Formula & Space group & System & Functional & Remark & Volume per atom [Å3/atom] & lab value \\
\hline
NbPdSi & Pnma & +2% uniaxial strain along [100] & DFT (r2SCAN) & - & 15 & - \\
MgTiGe2O7 & C2 & - & DFT (PBEsol) & - & 12 & - \\
HfZrAg$_8$ & C2/m & - & DFT (r2SCAN) & - & 18 & - \\
IrAgCu2Co4 & P3m1 & - & MACE-MPA-0 (machine-learned potential) & - & 13 & - \\
Ba$_4$BiO$_6$ & R$\bar{3}$c & - & MACE-MPA-0 (machine-learned potential) & - & 20 & - \\
Ti2MnAu2CoAl2 & P-4m2 & - & N12 & - & 14 & - \\
CBr2OS & P21/c & - & rVV10 & - & 23 & - \\
BaSrPt & P4/nmm & - & BLYP & - & 36 & - \\
Ba2PbTe3 & P-3m1 & - & PET-MAD-S 1.6 (machine-learned potential) & - & 41 & - \\
Fr$_2$CuCl$_5$ & P4/mmm & - & DFT (r2SCAN) & - & 34 & - \\
Nb$_2$PtCo$_3$ & R$\bar{3}$m & under uniaxial strain of +1% in the [1$\bar{1}$00] direction & DFT (r2SCAN) & - & 13 & - \\
Sr$_3$Y$_4$O$_9$ & R3 & - & hybrid DFT (HSE06) & - & 16 & - \\
NiAs-type ZrTe & P63/mmc & - & PET-OMat-S (machine-learned potential) & - & 24 & volume = 22.49 Å³/atom (diffraction) \\
Ag5Tl3 & C2/m & - & DFT (PBEsol) & doubtful: the cells may differ in a second way, such as a distortion that only some of them made, so their differences needn't come from the stated change & 20 & - \\
GaIn$_5$As$_3$Sb$_3$ & Pmm2 & under uniaxial strain of +3.6% in the [100] direction & DFT (PBEsol) & - & 31 & - \\
Nb$_3$B$_4$ & Immm & - & DFT (PBEsol) & - & 10 & volume = 10.97 Å³/atom (diffraction) \\
C2InSiTi4 & P-6m2 & - & MS1 & - & 14 & - \\
C$_6$H$_{11}$F$_6$N$_2$P & P2$_1$/c & under an applied pressure of 2 GPa & rVV10 & - & 8 & C6H11F6N2P (P21/c) at ambient pressure: volume = 9.88 Å³/atom (173 K, diffraction) \\
Nb5Pd & P4/mmm & - & DFT (r2SCAN) & - & 18 & - \\
NbMo5 & P-3m1 & - & DFT (PBEsol) & - & 16 & - \\
VNi & P4/mmm & +1% uniaxial strain along [001] & DFT (PBEsol) & - & 11 & - \\
Rb$_4$CuAgP$_2$ & C2/m & C2/m ordering, 100% unlike pairs & PET-OMat-S (machine-learned potential) & - & 31 & - \\
MnPd & P4/mmm & +3% biaxial strain in the (001) plane & SevenNet-0 (machine-learned potential) & not the ground state; doubtful: it relaxed to a cell whose proportions differ from the given one's by over 8% & 15 & unstrained MnPd (P4/mmm): volume = 14.84 Å³/atom (diffraction) \\
In$_3$S$_4$ & Fd$\bar{3}$m & under uniaxial strain of -0.5% in the [001] direction & PET-MAD-S 1.6 (machine-learned potential) & - & 24 & unstrained In3S4 (Fd-3m): volume = 22.02 Å³/atom (diffraction) \\
Si$_3$GeC$_4$ & Amm2 & under an applied pressure of 3 GPa & MACE-MPA-0 (machine-learned potential) & - & 11 & - \\
η-AuSn$_4$ & Ccce & - & HISS & - & 25 & AuSn4 (Aea2): volume = 24.84 Å³/atom (diffraction) \\
InAl$_3$P$_3$N & Pmm2 & - & DFT-LDA & - & 18 & - \\
C$_2$H$_{18}$CdN$_2$O$_{12}$S$_2$ & P$\bar{1}$ & under an applied pressure of 1 GPa & rVV10 & doubtful: the cell isn't fully relaxed & 9 & C2H18CdN2O12S2 (P-1) at ambient pressure: volume = 9.09 Å³/atom (293 K, diffraction) \\
Sr$_2$Ca$_2$Bi$_2$Se & I4/mmm & under an applied pressure of 1 GPa & WC & - & 34 & - \\
WIr$_8$ & I4/mmm & - & hybrid DFT (HSE06) & - & 14 & - \\
Cr$_2$Ti$_3$O$_8$ & C2/m & - & DFT (r2SCAN) & - & 10 & - \\
Ti$_3$SbO$_2$ & P$\bar{3}$m1 & under an applied pressure of 6 GPa & LDA+U & - & 12 & - \\